Computed values

1. ordered Mg0.5Cd0.5S (R3m), pressurized to 1.5 GPa: r²SCAN volume 23.4 Å^3/atom
2. In5N2PSb2 (Imm2): r²SCAN volume 24.0 Å^3/atom
3. 2H delafossite cuprous aluminate, uniaxial strain ∥ [1-100]: -3%: rigid-ion Morse (force field) volume 9.7 Å^3/atom [measured: unstrained CuAlO2 (P63/mmc): volume 9.99 Å³/atom (diffraction)]
4. BeHg3Se2Te2 (R3m): PET-MAD-S 1.6 (machine-learned potential) volume 29.4 Å^3/atom
5. Cu2ZnGeTeS3 (Cm): GGA-PBEsol volume 20.0 Å^3/atom
6. In3AlP4 (Amm2): r²SCAN volume 24.3 Å^3/atom
7. La2PtAuZn4 (Amm2): HSE12 volume 20.7 Å^3/atom
8. MgPbS3Se3Sn4 (P2/m): r²SCAN volume 25.6 Å^3/atom
9. GeLa3Zn2 (P4/mmm): SevenNet-l3i5 (machine-learned potential) volume 26.6 Å^3/atom
10. AsCd2HgI3 (Pm): BEEF-vdW volume 42.0 Å^3/atom
11. I4BrF3 (Imm2): r²SCAN+D3(BJ) volume 31.0 Å^3/atom
12. Hf3SSeTe4 (P1): rVV10 volume 29.6 Å^3/atom
13. L10 iron platinum, uniaxial strain ∥ [100]: +3%: PET-OMat-S (machine-learned potential) volume 14.2 Å^3/atom [measured: unstrained FePt (P4/mmm): volume 13.70 Å³/atom (diffraction)]
14. MAX-phase niobium gallium carbide, +1.2% (11-20) biaxial strain: r²SCAN volume 14.7 Å^3/atom
15. AuTa4 (I4/m), -1% (110) biaxial strain: PET-OMAD-S (machine-learned potential) volume 17.3 Å^3/atom
16. Hf2RhTi (P4/mmm): rSCAN volume 18.2 Å^3/atom
17. AlCl6Cs2Li (Fm-3m): SevenNet-l3i5+D3(BJ) (machine-learned potential) volume 25.3 Å^3/atom
18. As3Ga3InSb (Amm2), pressurized to 0.5 GPa: r²SCAN volume 25.4 Å^3/atom
19. I6K2Po (I4/m): r²SCAN volume 44.7 Å^3/atom
20. CdAs2O6 (P-31m): PET-OMat-S (machine-learned potential) volume 11.6 Å^3/atom [measured: volume 10.91 Å³/atom (293 K, diffraction)]
21. Ga4PAs2Sb (R3m): LDA volume 22.8 Å^3/atom
22. PbCdBr2I2 (C2/m): LDA+U volume 33.3 Å^3/atom
23. B19 PtV: r²SCAN volume 14.2 Å^3/atom [measured: PtV (P4/mmm): volume 14.08 Å³/atom (diffraction)]
24. kotulskite (palladium monotelluride), uniaxial strain ∥ [0001]: -2.25%: r²SCAN+SOC volume 21.6 Å^3/atom [measured: unstrained PdTe (P63/mmc): volume 21.17 Å³/atom (diffraction)]
25. Cu3Hg2In3Te8 (P-4): GGA-PBEsol volume 30.8 Å^3/atom
26. AsMg4N6P (Cm): r²SCAN volume 11.3 Å^3/atom
27. Ag2Hf (P4/nmm): PET-OMat-S (machine-learned potential) volume 19.4 Å^3/atom
28. Cu2GaS4Tl (I-42m): MACE-MPA-0 (machine-learned potential) volume 21.0 Å^3/atom
29. TiNiSi4 (R-3m), +0.75% uniaxial strain along [11-20]: HSE volume 14.5 Å^3/atom
30. As2HfPdSr (I-4m2): r²SCAN volume 22.9 Å^3/atom
31. Mg3Al (Fm-3m): TM volume 20.0 Å^3/atom
32. In2LaO6Y (Pmn21): GGA-PBEsol volume 13.4 Å^3/atom